First-principles data

Calculations on ZnSnSi₂O₇ (C2, No. 5) with DFT-PBE yield a lowest Γ-point phonon frequency excluding acoustic modes (imaginary reported as negative) of 21.57 cm⁻¹.
With DFT-PBE, we obtain for a sheet of TiS₂ (titanium disulphide) an IP of 5.79 eV.
With DFT-PBEsol, we obtain for CaTiO₃ (calcium titanium trioxide) (Pm3̄m, No. 221) (using the SrTiO₃ cell parameters) a Voigt–Reuss–Hill shear modulus of 99.75 GPa, an isotropic Young's modulus in the Voigt–Reuss–Hill (VRH) scheme of 247.4 GPa, a C11 of 306.0 GPa, a C12 of 85.26 GPa and a C44 of 93.25 GPa. As measured, unstrained CaTiO3 (Pnma) has a shear modulus of 106 GPa (ultrasonic interferometry).
Calculations on Cu₃TeS₃Cl (R3m, No. 160) (+1% biaxial strain parallel to (112̄0), zero out-of-plane strain) with DFT-PBE (remark: doubtful) yield an average electronic part of the relative permittivity of 10.29 and an orientationally averaged refractive index in the long-wavelength limit of 3.208.
Calculations on BaHfZn₂ (P4/mmm, No. 123) with DFT-PBEsol yield a C13 of 47.64 GPa, a C33 of 97.89 GPa, a C44 of 33.52 GPa, a Voigt-Reuss-Hill Poisson ratio ν_VRH of 0.279, an isotropic aggregate VP of 3.435 km/s and a vt (polycrystal) of 1.903 km/s.
Calculations on ordered Sn₀.₂₅Si₀.₇₅ (P3m1, No. 156) with PET-MAD-S 1.6 (machine-learned potential) yield a lowest Γ-point phonon frequency excluding acoustic modes (imaginary reported as negative) of 81.49 cm⁻¹.
With DFT (LDA), we obtain for Pt₃PdSi₄ (Pm, No. 6) a density of electronic states g(E) within roughly 0.2 eV on either side of the Fermi level of 0.233 states/eV per atom.
With DFT-r2SCAN, we obtain for Ca₂Ni₉O₁₃ (C2/m, No. 12) a magnetic moment per atom of 0.58 μ_B/atom.
With PET-OMat-S (machine-learned potential), we obtain for ZrWO₂ (P6̄, No. 174) a cell volume per atom of 12.7 Å³ per atom.
With PET-OMat-S (machine-learned potential), we obtain for La₃Al₃N₂O₆ (Cm, No. 8) a cell volume per atom of 15.3 Å³ per atom.
Calculations on PdPtSn₈ (C222, No. 21) with DFT-r2SCAN yield a density of electronic states g(E) within roughly 0.2 eV on either side of the Fermi level of 0.343 states/eV per atom.
With DFT-PBE, we obtain for MgZn₂O₃ (P3m1, No. 156) a cell parameter a of 3.291 Å, a unit-cell parameter c of 15.73 Å, a D_calc of 4.571 g cm⁻³ and a mean nearest-neighbour distance of 1.997 Å.